| formula | symmetry | case | theory | V/N [Å³ per atom] | measured |
|---|---|---|---|---|---|
| Sr2AuN | Cmcm | - | r2SCAN | 24 | volume = 23.61 Å³/atom (diffraction) |
| 1T-titanium diselenide | - | - | r2SCAN+rVV10 | 22 | volume = 21.60 Å³/atom (diffraction) |
| orthorhombic WTi3Te8 | Imm2, No. 44 | - | optB88-vdW | 29 | - |
| Hf4CN2 | I-4m2 | - | PET-MAD-S 1.6 (machine-learned potential) | 14 | - |
| hexagonal WAsI | P-6m2, No. 187 | under 4 GPa pressure | LDA | 20 | - |
| TaNbSe3 | P21/m | at 6 GPa | PBE | 19 | - |
| rhombohedral RuNiGe4 | R-3m, No. 166 | - | PBEsol | 16 | - |
| monoclinic Cu3FeNi2O6 | C2/m, No. 12 | - | PBE+U | 11 | - |